AuSrBaAs (space group F-43m, #216), on the lattice of BaSrAuSb
functional: hybrid DFT (HSE06)
theoretical band-gap energy: 0.94 eV

Al2Ga4P3As3 (space group P-4m2, #115)
functional: DFT (r2SCAN)
hole eff. mass (directional harmonic avg.): 0.223 mₑ

W2TaTi (space group Pmmm, #47)
functional: DFT (r2SCAN)
cell parameter a: 3.184 Å
unit-cell parameter b: 4.504 Å
unit cell dimension c: 4.572 Å
calculated density: 15.11 g cm⁻³
nearest-neighbor distance averaged over all atoms: 2.758 Å

Al4P2AsSb (space group Amm2)
functional: rSCAN
effective mass of electrons: 0.28 mₑ

MoW2GeC4 (space group P3m1, #156), +1% biaxial strain in the (11-20) plane, other dimensions held
functional: PET-OMat-S (machine-learned potential)
strain energy: 3.873 meV per atom
mean biaxial stress (tension positive): 4.778 GPa

CuInSe2 (space group P3m1)
functional: DFT (r2SCAN)
remark: doubtful: two programs disagree under PBEsol
phonon thermal conductivity along the c-axis at 300 K: 2.148 W/(m K)
experiment: CuInSe2 (chalcopyrite, I-42d): thermal conductivity 3.7 W/(m K) (300 K)

Au5Cr (space group Cmmm, #65)
functional: hybrid DFT (HSE06)
theoretical band-gap energy: 0.00 eV

face-centered cubic Ir, -1.6% biaxial strain in the (111) plane
functional: DFT (r2SCAN)
V/N: 13.9 Å³/atom
experiment: unstrained Ir (Fm-3m): volume 14.15 Å³/atom (diffraction)